MACE-MPA-0 (machine-learned potential) predicts that La2Co2Ga in No. 166 has a shear modulus (Hill average) of 22.88 GPa, a Young's modulus (Hill average) of 60.13 GPa, an elastic constant C11 of 95.03 GPa, an elastic constant C12 of 26.64 GPa, an elastic constant C13 of 38.83 GPa and an elastic constant C33 of 86.10 GPa.
MACE-MPA-0 (machine-learned potential) predicts that HfMnAg in I4mm (remark: doubtful: it relaxed to a cell whose proportions differ from the given one's by over 8%) has a shear modulus (Hill average) of 41.33 GPa, a Young's modulus (Hill average) of 108.8 GPa, an elastic constant C11 of 148.9 GPa, an elastic constant C12 of 85.43 GPa, an elastic constant C13 of 88.28 GPa and an elastic constant C33 of 98.75 GPa.
SevenNet-0 (machine-learned potential) gives La2PbTiO6 in No. 146 a shear modulus (Hill average) of 30.50 GPa, a Young's modulus (Hill average) of 81.92 GPa, an elastic constant C11 of 168.9 GPa, an elastic constant C12 of 102.4 GPa, an elastic constant C13 of 61.65 GPa and an elastic constant C33 of 81.34 GPa.
PBEsol gives CsCdIrCl6 in No. 149 (with the lattice vectors of CsMgIrCl6) a shear modulus (Hill average) of 6.89 GPa, a Young's modulus (Hill average) of 18.89 GPa, an elastic constant C11 of 37.82 GPa, an elastic constant C12 of 22.29 GPa and an elastic constant C13 of 17.28 GPa.
SevenNet-l3i5 (machine-learned potential) gives Cd5NiO6 in No. 157 a shear modulus (Hill average) of 16.93 GPa, a Young's modulus (Hill average) of 48.14 GPa, an elastic constant C11 of 133.2 GPa, an elastic constant C12 of 100.8 GPa, an elastic constant C13 of 89.32 GPa and an elastic constant C33 of 108.7 GPa.
MEAM (force field) gives Ni2MnFe in No. 25 a shear modulus (Hill average) of 66.19 GPa, a Young's modulus (Hill average) of 175.7 GPa, a highest zone-centre vibration of the computed cell of 281.5 cm⁻¹, an energy relative to the Pmmm order of -4.385 meV/atom, a Poisson's ratio (Hill average) of 0.327 and a longitudinal speed of sound in a polycrystal of 5.612 km/s.
SevenNet-l3i5 (machine-learned potential) gives CrMoO6 in No. 123 a shear modulus (Hill average) of 73.71 GPa, a Young's modulus (Hill average) of 190.8 GPa, an elastic constant C11 of 411.2 GPa, an elastic constant C12 of 36.71 GPa, an elastic constant C13 of 22.54 GPa and an elastic constant C33 of 406.1 GPa.
SevenNet-0 (machine-learned potential) predicts that AuAgCl5 in No. 12 (remark: doubtful: it relaxed to a cell whose proportions differ from the given one's by over 8%) has a shear modulus (Hill average) of 3.11 GPa, a Young's modulus (Hill average) of 8.49 GPa, a Poisson's ratio (Hill average) of 0.366, a longitudinal speed of sound in a polycrystal of 2.015 km/s, a transverse speed of sound in a polycrystal of 0.926 km/s and an elastic Debye temperature of 98.29 K.
PET-OMat-S+D3(BJ) (machine-learned potential) gives CaSnS2 in No. 74 a shear modulus (Hill average) of 32.42 GPa, a Young's modulus (Hill average) of 82.52 GPa, a highest zone-centre vibration of the computed cell of 243.2 cm⁻¹, an energy relative to the P4/mmm order of 17.95 meV/atom, a Poisson's ratio (Hill average) of 0.273 and a longitudinal speed of sound in a polycrystal of 5.134 km/s.
PET-MAD-S 1.6 (machine-learned potential) gives Au2Al2SeS3 in No. 5 (with the lattice vectors of Ag2Al2SeS3) a shear modulus (Hill average) of 17.97 GPa, a Young's modulus (Hill average) of 45.71 GPa, a Poisson's ratio (Hill average) of 0.272, a longitudinal speed of sound in a polycrystal of 3.126 km/s, a transverse speed of sound in a polycrystal of 1.750 km/s and an elastic Debye temperature of 206.8 K.
MACE-MPA-0 (machine-learned potential) predicts that MoCo4Pt in No. 216 has a shear modulus (Hill average) of 103.2 GPa, a Young's modulus (Hill average) of 267.5 GPa, an elastic constant C11 of 344.9 GPa, an elastic constant C12 of 156.5 GPa, an elastic constant C44 of 109.6 GPa and a Poisson's ratio (Hill average) of 0.297.
optPBE-vdW gives Hf3Te2Se in No. 155 a shear modulus (Hill average) of 59.36 GPa, a Young's modulus (Hill average) of 149.9 GPa, an elastic constant C11 of 149.4 GPa, an elastic constant C12 of 65.31 GPa, an elastic constant C13 of 86.46 GPa and an elastic constant C33 of 187.8 GPa.
Stillinger-Weber (force field) gives ZnHg3STe3 in No. 25 a shear modulus (Hill average) of 16.52 GPa, a Young's modulus (Hill average) of 44.66 GPa, a Poisson's ratio (Hill average) of 0.352, a longitudinal speed of sound in a polycrystal of 3.095 km/s, a transverse speed of sound in a polycrystal of 1.479 km/s and an elastic Debye temperature of 159.8 K.
MACE-MPA-0 (machine-learned potential) gives Mg3TaAu4 in No. 123 (with the lattice vectors of Mg3HfAu4) a shear modulus (Hill average) of 24.34 GPa, a Young's modulus (Hill average) of 65.76 GPa, an elastic constant C11 of 78.56 GPa, an elastic constant C12 of 69.73 GPa, an elastic constant C13 of 67.36 GPa and an elastic constant C33 of 102.2 GPa.
MACE-MPA-0 (machine-learned potential) predicts that TaCoCu4 in F-43m has a shear modulus (Hill average) of 79.46 GPa, a Young's modulus (Hill average) of 209.8 GPa, an elastic constant C11 of 310.0 GPa, an elastic constant C12 of 136.2 GPa, an elastic constant C44 of 74.87 GPa and a Poisson's ratio (Hill average) of 0.320.
MEAM (force field) predicts that V7Ni in No. 229 has a shear modulus (Hill average) of 64.60 GPa, a Young's modulus (Hill average) of 172.2 GPa, an elastic constant C11 of 235.4 GPa, an elastic constant C12 of 140.4 GPa, an elastic constant C44 of 79.42 GPa and a Poisson's ratio (Hill average) of 0.333.
Stillinger-Weber (force field) predicts that CdHg3Zn4S8 in No. 156 has a shear modulus (Hill average) of 30.12 GPa, a Young's modulus (Hill average) of 80.69 GPa, an elastic constant C11 of 131.4 GPa, an elastic constant C12 of 63.08 GPa, an elastic constant C13 of 58.98 GPa and an elastic constant C33 of 128.5 GPa.
MACE-MPA-0 (machine-learned potential) gives Cr2Ni2AgAu3 in No. 69 a shear modulus (Hill average) of 48.27 GPa, a Young's modulus (Hill average) of 129.4 GPa, a Poisson's ratio (Hill average) of 0.340, a longitudinal speed of sound in a polycrystal of 4.028 km/s, a transverse speed of sound in a polycrystal of 1.982 km/s and an elastic Debye temperature of 265.5 K.
PBEsol predicts that Sn2PbCdS4 in Cmmm has a shear modulus (Hill average) of 26.24 GPa, a Young's modulus (Hill average) of 69.42 GPa, a Poisson's ratio (Hill average) of 0.323, a longitudinal speed of sound in a polycrystal of 4.029 km/s, a transverse speed of sound in a polycrystal of 2.060 km/s and an elastic Debye temperature of 241.6 K.
PET-OMat-S (machine-learned potential) gives BaCuPb2 in No. 63 a shear modulus (Hill average) of 19.31 GPa, a Young's modulus (Hill average) of 49.20 GPa, a Poisson's ratio (Hill average) of 0.274, a longitudinal speed of sound in a polycrystal of 2.722 km/s, a transverse speed of sound in a polycrystal of 1.519 km/s and an elastic Debye temperature of 161.1 K.
PET-OMat-S (machine-learned potential) gives Zr3Nb3Ir2 in No. 25 a shear modulus (Hill average) of 61.84 GPa, a Young's modulus (Hill average) of 165.7 GPa, a Poisson's ratio (Hill average) of 0.340, a longitudinal speed of sound in a polycrystal of 4.935 km/s, a transverse speed of sound in a polycrystal of 2.430 km/s and an elastic Debye temperature of 306.8 K.
PET-MAD-S 1.6 (machine-learned potential) predicts that V4GaGe in No. 123 has a shear modulus (Hill average) of 69.78 GPa, a Young's modulus (Hill average) of 183.3 GPa, an elastic constant C11 of 214.9 GPa, an elastic constant C12 of 157.1 GPa, an elastic constant C13 of 115.5 GPa and an elastic constant C33 of 267.4 GPa.
MACE-MPA-0 (machine-learned potential) predicts that Mg2Ta2O7 in No. 227 has a shear modulus (Hill average) of 99.18 GPa, a Young's modulus (Hill average) of 244.4 GPa, an elastic constant C11 of 290.0 GPa, an elastic constant C12 of 83.20 GPa, an elastic constant C44 of 96.46 GPa and a Poisson's ratio (Hill average) of 0.232.
MACE-MPA-0 (machine-learned potential) predicts that Ga4B3N7 in R3 has a shear modulus (Hill average) of 127.5 GPa, a Young's modulus (Hill average) of 319.7 GPa, an elastic constant C11 of 408.2 GPa, an elastic constant C12 of 130.1 GPa, an elastic constant C13 of 95.04 GPa and an elastic constant C33 of 492.9 GPa.
SevenNet-l3i5 (machine-learned potential) gives ZrWMn4 in No. 216 a shear modulus (Hill average) of 23.63 GPa, a Young's modulus (Hill average) of 68.60 GPa, an elastic constant C11 of 277.4 GPa, an elastic constant C12 of 214.6 GPa, an elastic constant C44 of 19.51 GPa and a Poisson's ratio (Hill average) of 0.452.
EAM (force field) gives CoCu2 in No. 164 a shear modulus (Hill average) of 55.75 GPa, a Young's modulus (Hill average) of 146.8 GPa, an elastic constant C11 of 235.6 GPa, an elastic constant C12 of 97.32 GPa, an elastic constant C13 of 72.17 GPa and an elastic constant C33 of 244.9 GPa.
r2SCAN predicts that Cs6H2ClF3 in No. 8 has a shear modulus (Hill average) of 7.90 GPa, a Young's modulus (Hill average) of 20.30 GPa, a Poisson's ratio (Hill average) of 0.285, a longitudinal speed of sound in a polycrystal of 2.573 km/s and a transverse speed of sound in a polycrystal of 1.412 km/s.
PET-OMat-S (machine-learned potential) gives Nb2MnPt9 in P4/mmm a shear modulus (Hill average) of 90.37 GPa, a Young's modulus (Hill average) of 239.0 GPa, an elastic constant C11 of 316.7 GPa, an elastic constant C12 of 180.7 GPa, an elastic constant C13 of 179.1 GPa and an elastic constant C33 of 304.2 GPa.
MACE-MPA-0 (machine-learned potential) predicts that SnMnCrO6 in No. 149 has a shear modulus (Hill average) of 88.56 GPa, a Young's modulus (Hill average) of 226.9 GPa, an elastic constant C11 of 302.8 GPa, an elastic constant C12 of 116.7 GPa, an elastic constant C13 of 120.1 GPa and an elastic constant C33 of 241.9 GPa.
As measured, MgSiO3 (Pnma) has a shear modulus of 177 GPa (perovskite, 298 K, Brillouin scattering), a Poisson's ratio of 0.224 (300 K, isotropic average from Brillouin data of Yeganeh-Haeri), a longitudinal speed of sound of 10.94 km/s (perovskite, 298 K), a transverse speed of sound of 6.69 km/s (perovskite, 298 K, isotropic average) and a Debye temperature of 1094 K (perovskite, 298 K, from elastic constants, sound velocities). As measured, MgSiO3 (phase not stated) has a Young's modulus of 90 GPa (ceramic). rigid-ion Morse (force field) gives bridgmanite (magnesium metasilicate) a shear modulus (Hill average) of 121.7 GPa, a Young's modulus (Hill average) of 312.4 GPa, a Poisson's ratio (Hill average) of 0.284, a longitudinal speed of sound in a polycrystal of 10.25 km/s, a transverse speed of sound in a polycrystal of 5.629 km/s and an elastic Debye temperature of 908.9 K.
PET-OMat-S (machine-learned potential) predicts that Cr3Al4 in No. 139 has a shear modulus (Hill average) of 82.47 GPa, a Young's modulus (Hill average) of 206.6 GPa, an elastic constant C11 of 229.0 GPa, an elastic constant C12 of 110.4 GPa, an elastic constant C13 of 103.8 GPa and an elastic constant C33 of 171.8 GPa.
PBEsol gives BaVO3 in No. 11 (with the lattice vectors of SrVO3) a shear modulus (Hill average) of 18.06 GPa, a Young's modulus (Hill average) of 51.35 GPa, a largest spin moment on one atom of 0.746 μB, a Poisson's ratio (Hill average) of 0.421, a longitudinal speed of sound in a polycrystal of 5.023 km/s and a transverse speed of sound in a polycrystal of 1.851 km/s.